BaIn₂Se₂S₂ (space group Cccm), temp. 600 K | r2SCAN+rVV10 | lattice contribution to the thermal conductivity 1.3 W/(m K) | lattice thermal conductivity without isotope scattering 1.3 W/(m K) | lattice thermal conductivity of a polycrystal with 100 nm grains 0.97 W/(m K) | thermal diffusivity α (lattice only) 0.92 mm²/s | CV 1.38 MJ/(m³ K) | heat-capacity-weighted relative anharmonic linewidth (% of phonon frequency) 5.3
Ga₂SeS₂ (space group I4₁md) | r2SCAN+rVV10 | average frequency weighted by the Ga partial VDOS 182 cm^-1 | average frequency weighted by the Se partial VDOS 131 cm^-1 | average frequency weighted by the S partial VDOS 276 cm^-1
breyite (CaSiO3) (space group P-1), electrons | r2SCAN + spin-orbit coupling | Seebeck coefficient α for a doping density of 1e+18/cm³ at 600 K -495 μV K⁻¹ | Seebeck coefficient α for a doping density of 1e+19/cm³ at 600 K -300 μV K⁻¹ | Seebeck coefficient α for a doping density of 1e+20/cm³ at 600 K -126 μV K⁻¹
Ag₂Ga₂GeO₆ (space group C2/m), electron carriers | HSE06 + spin-orbit coupling | Seebeck coefficient α for a doping density of 1e+18/cm³ at 900 K -523 μV K⁻¹ | Seebeck coefficient α for a doping density of 1e+19/cm³ at 900 K -326 μV K⁻¹ | Seebeck coefficient α for a doping density of 1e+20/cm³ at 900 K -147 μV K⁻¹
SrMgSe₂ (space group R-3m), temp. 600 K | r2SCAN+rVV10 | lattice contribution to the thermal conductivity 1.9 W/(m K) | lattice thermal conductivity without isotope scattering 1.9 W/(m K) | lattice thermal conductivity of a polycrystal with 100 nm grains 1.6 W/(m K) | thermal diffusivity α (lattice only) 1.1 mm²/s | CV 1.64 MJ/(m³ K) | heat-capacity-weighted relative anharmonic linewidth (% of phonon frequency) 6.8
BaSe₂F₁₀ (space group C2/c), electron carriers | r2SCAN + spin-orbit coupling | maximum power factor divided by relaxation time at 300 K 9.1 ×10¹⁰ W/(m K² s) | maximum power factor divided by relaxation time at 600 K 13 ×10¹⁰ W/(m K² s) | maximum power factor divided by relaxation time at 900 K 14 ×10¹⁰ W/(m K² s)
C4H6CuO5 (space group Pmn21) | r2SCAN+rVV10 and HSE06 | longitudinal e_max 0.24 C m⁻² | maximum longitudinal piezoelectric strain coefficient 5.8 pC/N | maximum shear piezoelectric charge constant 10.1 pC/N | hydrostatic charge coefficient dh (absolute value) 3.3 pC/N | max. longitudinal piezo voltage constant g 155 mV m/N | max. thickness-mode k² 2.8 %
LaAgSnSe₃ (space group P2₁/m), temp. 300 K | r2SCAN+rVV10 | ω at 50% κph accumulation 26 cm^-1 | ω at 90% κph accumulation 111 cm^-1
Zr₂Pt₂AlSb (space group I-42d) | r²SCAN | averaged Zr self-IFC 204 N/m | averaged Pt self-IFC 180 N/m | averaged Al self-IFC 118 N/m | averaged Sb self-IFC 162 N/m
CaY2Se4 (space group Imma), at 300 K | r2SCAN+rVV10 | ω at 50% κph accumulation 47 cm^-1 | ω at 90% κph accumulation 133 cm^-1
CoCr(BO3)2 (space group R-3), at 600 K | r2SCAN+U | ω at 50% κph accumulation 147 cm^-1 | ω at 90% κph accumulation 314 cm^-1
AlSiCN (space group P3m1) | r²SCAN | frequency of the most intense Raman mode 703 cm^-1 | integrated intensity of the strongest Raman line as a percentage of the total 23 | Raman efficiency (strongest line) 25 ×10⁻⁹ per cm per sr | total Raman scattering efficiency S 110 ×10⁻⁹ per cm per sr | average ion-clamped dielectric constant 5.36
CdSO4·H2O (space group P21/c) | r²SCAN | conduction-band Fröhlich electron–phonon coupling constant 3.21 | conduction-band polaron binding energy 155 meV | polaronic electron mass 1.0 m_e | hole–LO-phonon Fröhlich coupling αh 7.03 | average longitudinal optical (LO) phonon energy 46 meV
Sc₂OSe₂ (space group C2/m) | r2SCAN + spin-orbit coupling | intrinsic electrical conductivity in the most conductive direction divided by the relaxation time at 900 K 0.0022 ×10¹⁸ per Ω m s | electrical conductivity divided by relaxation time (undoped, second-best conducting axis, 900 K) 0.0017 ×10¹⁸ per Ω m s | smallest eigenvalue of the σ/τ tensor at zero doping and 900 K 0.0010 ×10¹⁸ per Ω m s
RbAu(IO₃)₄ (space group C2) | r²SCAN (remark: signs depend on the cell's orientation) | piezoelectric tensor component e14 0.17 C m⁻² | piezoelectric tensor component e16 -0.30 C m⁻² | piezoelectric tensor component e21 -0.34 C m⁻² | piezoelectric tensor component e22 -0.28 C m⁻² | piezoelectric tensor component e23 -0.46 C m⁻² | piezoelectric tensor component e25 -0.01 C m⁻²
SrCaSb (space group I4/mmm), electron carriers | r2SCAN + spin-orbit coupling (remark: The undoped crystal's own electrons and holes change the coefficient by 10 μV/K or more up to 10¹⁸ per cm³ at 300 K, up to 10¹⁹ at 600 K and up to 10²⁰ at 900 K, and the second set's often at heavier doping and lower temperature too. Those values hang on the gap, and on giving electrons and holes the same relaxation time. r2SCAN usually makes a gap too narrow. HSE06 gives these bands a gap of 0.59 eV) | maximum power factor divided by relaxation time at 300 K 16 ×10¹⁰ W/(m K² s) | maximum power factor divided by relaxation time at 600 K 36 ×10¹⁰ W/(m K² s) | maximum power factor divided by relaxation time at 900 K 56 ×10¹⁰ W/(m K² s)
BiAl₂SbO₈ (space group Cmmm) | r²SCAN | one-dimensional r.m.s. amplitude of vibration of bismuth atoms at 298 K 0.053 Å | one-dimensional r.m.s. amplitude of vibration of aluminum atoms at 298 K 0.060 Å | one-dimensional r.m.s. amplitude of vibration of antimony atoms at 298 K 0.049 Å | one-dimensional r.m.s. amplitude of vibration of oxygen atoms at 298 K 0.069 Å
NaPt₃B (space group P6/mmm) | PBEsol + spin-orbit coupling | unscreened plasma frequency 5.1 eV | RMS Fermi speed 0.70 ×10⁶ m/s | total DOS at the Fermi level (both spins) 0.30 per eV per atom | λe-ph 0.22 | transport electron-phonon coupling constant 0.22 | energy below which phonons contribute 50% of the transport coupling constant λtr 11 meV
YMnGaO₅ (space group Pbam) | r2SCAN+U | phonon free energy at 50 K 73 meV atom⁻¹ | phonon free energy at 100 K 72 meV atom⁻¹ | phonon free energy at 200 K 66 meV atom⁻¹ | phonon free energy at 298 K 53 meV atom⁻¹ | phonon free energy at 600 K -22 meV atom⁻¹ | phonon free energy at 1000 K -177 meV atom⁻¹
MgHg₄Te₅ (space group I-4m2) | HSE06 + spin-orbit coupling | intrinsic Seebeck coefficient at 300 K with DOS scattering -326 μV K⁻¹ | intrinsic Seebeck coefficient at 600 K with DOS scattering -152 μV K⁻¹ | intrinsic Seebeck coefficient at 900 K with DOS scattering -105 μV K⁻¹
ZnO2 (space group Pa-3), holes | HSE06 + spin-orbit coupling | Seebeck coefficient α for a doping density of 1e+18/cm³ at 600 K 722 μV K⁻¹ | Seebeck coefficient α for a doping density of 1e+19/cm³ at 600 K 524 μV K⁻¹ | Seebeck coefficient α for a doping density of 1e+20/cm³ at 600 K 328 μV K⁻¹ | Seebeck coefficient α for a doping density of 1e+21/cm³ at 600 K 151 μV K⁻¹
CdZnO₂ (space group Pna2₁) | r²SCAN | average longitudinal optical (LO) phonon energy 60 meV
alpha-Mg3Bi2 (space group P-3m1) | r2SCAN + spin-orbit coupling (remark: The undoped crystal's own electrons and holes change the coefficient by 10 μV/K or more up to 10²⁰ per cm³ at 300 K, up to 10²⁰ at 600 K and up to 10²⁰ at 900 K, and the second set's often at heavier doping and lower temperature too. Those values, of which some even have their sign reversed, hang on the overlap, and on giving electrons and holes the same relaxation time. r2SCAN can close a real gap. HSE06 gives these bands no gap) | intrinsic carrier density at 300 K 6e+19 cm⁻³ | intrinsic carrier density at 600 K 8.6e+19 cm⁻³ | intrinsic carrier density at 900 K 1.3e+20 cm⁻³
Ni₃S₂ (space group Cmcm) | r²SCAN | atomic volume 12 Å³/atom [experiment: Ni3S2 (R32): volume 13.60 Å³/atom (diffraction)]